r2SCAN+U gives La3MoO6 [R-3] (remark: the magnetic order is undecided) a largest site-resolved magnetic moment of 1.86 μB, a magnetization of 0.00 T and an energetic preference for ferromagnetism over the lowest-lying alternative ordering of -1 meV per magnetic atom.

r²SCAN predicts that orthorhombic Ni₅Pd₂ [Ibam] has a largest site-resolved magnetic moment of 0.90 μB, a magnetization of 0.62 T, a magnitude of the spin polarization at the Fermi level of 75 % and an energetic preference for ferromagnetism over the lowest-lying alternative ordering of 51 meV per magnetic atom.

r2SCAN+U predicts that monoclinic Sc₂V₂O₇ [C2/m] has a largest site-resolved magnetic moment of 0.83 μB, a magnetization of 0.17 T and an energetic preference for ferromagnetism over the lowest-lying alternative ordering of 1 meV per magnetic atom.

r²SCAN predicts that NiRh2Se4 [C2/m] has a largest site-resolved magnetic moment of 1.07 μB, a magnetization of 0.00 T, a magnitude of the spin polarization at the Fermi level of 0.00 % and an energetic preference for ferromagnetism over the lowest-lying alternative ordering of -51 meV per magnetic atom.

r2SCAN+U predicts that hexagonal Ni₂Mo₃O₈ [P6₃mc] (remark: the magnetic order is undecided) has a largest site-resolved magnetic moment of 1.70 μB, a magnetization of 0.33 T and an energetic preference for ferromagnetism over the lowest-lying alternative ordering of -1 meV per magnetic atom. As measured, it has an ordered moment of 1.47 μB (hexagonal, polar honeycomb M2Mo3O8 type, single crystal, for Ni, 2 K, single-crystal neutron diffraction).

r²SCAN predicts that cubic cobalt aluminum oxide [Fd3̄m] has a largest site-resolved magnetic moment of 2.43 μB, a magnetization of 0.00 T and an energetic preference for ferromagnetism over the lowest-lying alternative ordering of -17 meV per magnetic atom. When it is measured, the ordered moment is 1.9 μB (spinel, for Co, collinear, along [001]).

r2SCAN+U predicts that rhombohedral MnZrO₃ [R3c] has a largest site-resolved magnetic moment of 4.17 μB, a magnetization of 0.00 T and an energetic preference for ferromagnetism over the lowest-lying alternative ordering of -28 meV per magnetic atom.

r²SCAN predicts that NdFeAl4 [Pmma] (remark: 4f moments left out) has a largest site-resolved magnetic moment of 1.54 μB, a magnetization of 0.00 T, a magnitude of the spin polarization at the Fermi level of 0.00 % and an energetic preference for ferromagnetism over the lowest-lying alternative ordering of -54 meV per magnetic atom.